Simulation summary

| Formula | Symmetry | Case | Functional | Calculated band gap [eV] | experiment |
|---|---|---|---|---|---|
| trigonal AcCaLiN2 | P3m1 | - | GW (G₀W₀@r2SCAN) | 2.76 | - |
| cubic Sn2Cs2S3 | I2_13 | - | HSE06 | 1.63 | - |
| CsCl-type CsBr | - | - | r2SCAN+rVV10 | 5.29 | band gap 7.18 eV |
| tetragonal BaO2 | I4/mmm | - | r²SCAN | 2.69 | - |
| orthorhombic TiSrBaGeO6 | Pmmm | - | r2SCAN+rVV10 | 2.79 | - |
| vacancy-ordered layered perovskite Bi2Cs3Br9 | - | - | HSE06 | 3.12 | optical gap 2.46 eV (layered vacancy-ordered perovskite, powder, UV-vis reflectance) |
| hexagonal AuLi10N3 | P-6m2 | - | HSE06 | 0.79 | - |
| AlCr3N4 | Pm-3m | - | HSE06 | 2.04 | - |
| hexagonal YLa6I | P-6m2 | - | r2SCAN+rVV10 | 0.00 | - |
| cubic BePb2TeO6 | Fm-3m | - | r²SCAN | 1.91 | - |
| Th2PON | P3m1 | - | HSE06 | 1.99 | - |
| orthorhombic NbO2Br | Ama2 | - | an optimally tuned hybrid with spin-orbit coupling | 3.56 | - |
| KCuZrSe3 | Cmcm | - | HSE06 | 1.01 | band gap 0.9 eV (powder, diffuse reflectance) |
| monoclinic LaSI | P2_1/c | - | r²SCAN | 2.72 | - |
| NaSrP | P63/mmc | - | r2SCAN+rVV10 | 1.18 | - |
| orthorhombic PbBi2O6Te | Cmc2_1 | - | HSE06 | 3.24 | - |
| trigonal Cu4SI2 | P-3m1 | - | HSE06 | 1.18 | - |
| tetragonal Pt3RuCsP2 | P4/nmm | - | PBEsol | 0.00 | - |
| trigonal Sn2BaS2 | P-3m1 | - | HSE06 | 0.00 | - |
| rhombohedral NOF3 | R3m | - | HSE06 | 7.87 | - |
| MgCdO2 | Pna21 | start: r²SCAN | GW (G₀W₀@r2SCAN) | 3.37 | - |
| trigonal Li3LuB2O6 | P-3 | - | HSE06 | 6.51 | - |
| CsGaSe2 | C2/c | - | HSE06 | 3.51 | - |
| rhombohedral SnCdO3 | R3c | start: r²SCAN | GW (G₀W₀@r2SCAN) | 2.70 | SnCdO3 (Pnma): band gap 3.0 eV (powder) |
| NiAs-type BaO | - | - | r2SCAN+rVV10 | 2.68 | BaO (Fm-3m): band gap 4.2 eV (single crystal) |
| Ba2Cd3P | R32 | - | r²SCAN | 0.00 | - |
| monoclinic HgTeO4 | P2/c | - | HSE06 | 2.26 | - |
| cubic CdO2 | Pa-3 | - | r²SCAN | 1.89 | - |
| trigonal Y2POF | P-3m1 | - | HSE06 | 2.54 | - |
| AlTaO4 | I41md | - | G0W0 with spin-orbit coupling | 4.88 | - |
| B1 ScN | - | - | DD-r2SCANH | 0.88 | band gap 0.9 eV |
| trigonal In2MgTe3I2 | P3m1 | - | HSE06 | 1.29 | - |